{"compound": "trigonal GaAl2P2Sb", "space_group": "No. 156", "system": "ε = +3% along [0001], all other strain components zero", "method": "PBEsol", "average nearest-neighbour interatomic distance [Å]": 2.440, "shortest bond length from P to its first coordination sphere [Å]": 2.392, "longest P–neighbour distance in the first coordination sphere [Å]": 2.443}
{"compound": "antiperovskite La3InN", "space_group": "No. 221", "method": "r2SCAN", "a-axis lattice constant [Å]": 5.136, "calculated density [g/cm3]": 6.687, "average nearest-neighbour interatomic distance [Å]": 2.781, "observed": "a = 5.11 Å (experimental value quoted from Zhao et al.), density = 6.821 g/cm³ (cubic, calculated from X-ray lattice parameter)"}
{"compound": "rutile SnO2", "system": "uniaxial [001] strain of -1%", "method": "rigid-ion Morse (force field)", "remark": "without LO-TO splitting", "highest-frequency Γ mode without LO–TO splitting [cm^-1]": 860, "observed": "unstrained SnO2 (rutile, P42/mnm): highest zone-centre phonon = 779.5 cm⁻¹ (powder, 80 K, Raman spectroscopy)"}
{"compound": "tetragonal calcium palladium silicide CaPd2Si2", "space_group": "No. 139", "method": "r2SCAN", "average volume per atom [Å³ per atom]": 17.4}
{"compound": "zinc-blende ZnS", "system": "uniaxial [001] strain of +1.5%", "method": "Stillinger-Weber (force field)", "strain-induced change in total energy [meV atom⁻¹]": 0.719, "uniaxial tensile stress (negative in compression) [GPa]": 0.781}
{"compound": "alpha-GeTe", "space_group": "No. 160", "system": "-2.4% (0001) biaxial strain", "method": "PBEsol", "shear modulus (VRH average) [GPa]": 34.66, "modulus of elasticity (Hill average) [GPa]": 83.16, "second-order elastic constant C11 [GPa]": 107.4, "second-order elastic constant C12 [GPa]": 19.55, "second-order elastic constant C13 [GPa]": 29.82, "second-order elastic constant C33 [GPa]": 56.28, "observed": "unstrained GeTe (R3m): shear modulus = 20 GPa (resonant ultrasound spectroscopy at room temperature), Young's modulus = 50.9 GPa (resonant ultrasound spectroscopy at room temperature)"}
{"compound": "alpha-MgH2", "method": "GW (G₀W₀@PBE)", "theoretical Eg [eV]": 5.62}
{"compound": "elpasolite Cs2NaYF6", "space_group": "No. 225", "method": "PBEsol", "me* [m_e]": 0.45}
{"compound": "tetragonal lithium aluminum gallium telluride Li2AlGaTe4", "space_group": "No. 82", "method": "LDA", "me* [m_e]": 0.46}
{"compound": "cubic ordered Mg0.25Cd0.75Ag", "space_group": "No. 229", "method": "LDA", "electronic DOS in a window of about ±0.4 eV centered on the Fermi energy [states/eV per atom]": 0.251}
{"compound": "cubic nickel bismuth selenide NiBiSe", "space_group": "No. 198", "method": "AM05", "electronic DOS in a window of about ±0.4 eV centered on the Fermi energy [states/eV per atom]": 0.504}
{"compound": "orthorhombic InGaNAs", "space_group": "No. 25", "method": "MACE-MPA-0 (machine-learned potential)", "remark": "doubtful: it relaxed to a cell whose proportions differ from the given one's by over 8%", "enthalpy of formation [eV atom⁻¹]": -0.05}